First-principles data

At the DFT-r2SCAN level, Si incorporated on the Al sublattice in La6Al2NO in Fm-3m, No. 225 (substituted fraction x = 1/8) shows a length of lattice vector a of 10.11 Å, an average nearest-neighbor distance at the 12-coordinate dopant site of 3.544 Å and a ΔV/V (per-atom volumes) of -0.637 %.
According to DFT-PBEsol, NdH2O2Cl in P21/m has a length of lattice vector a of 6.107 Å, a lattice constant b of 3.825 Å and a unit-cell edge length c of 6.698 Å. Experimentally, it has a = 6.213, b = 3.876, c = 6.821 Å (neutron and X-ray diffraction, on the paper's own axes).
According to DFT-r2SCAN, Pb incorporated on the In sublattice in Ta4InC3 in P63/mmc, No. 194 (Pb doping level: 25%) has a length of lattice vector a of 3.159 Å, a unit-cell edge length c of 24.89 Å, an average nearest-neighbor distance at the 12-coordinate dopant site of 3.129 Å and a ΔV/V (per-atom volumes) of 0.582 %.
At the DFT-r2SCAN level, Si incorporated on the P sublattice in NaAg2PS4 in I-42m, No. 121 (substituted fraction x = 1/4) shows a length of lattice vector a of 6.245 Å, a unit-cell edge length c of 9.146 Å, an average nearest-neighbor distance at the 4-coordinate dopant site of 2.124 Å and a ΔV/V (per-atom volumes) of -0.692 %.
According to DFT-r2SCAN, α-WO3 in P4/nmm, No. 129 has a length of lattice vector a of 5.327 Å. When it is measured, a = 5.25, c = 3.915 Å (α (tetragonal), phase stable 720 to 900 C).
According to DFT-r2SCAN, Ca2Pt3NiGe4 in P-4m2, No. 115 has a length of lattice vector a of 4.270 Å and a unit-cell edge length c of 10.03 Å.
At the DFT-r2SCAN level, Fe incorporated on the Cu sublattice in stannite Cu2ZnGeS4 in I-42m, No. 121 (substituted fraction x = 1/10) shows a length of lattice vector a of 5.285 Å, a unit-cell edge length c of 10.65 Å, an average nearest-neighbor distance at the 4-coordinate dopant site of 2.283 Å and a ΔV/V (per-atom volumes) of 0.393 %.
At the DFT-r2SCAN level, YB in R-3m, No. 166 shows a length of lattice vector a of 3.347 Å and a unit-cell edge length c of 21.30 Å.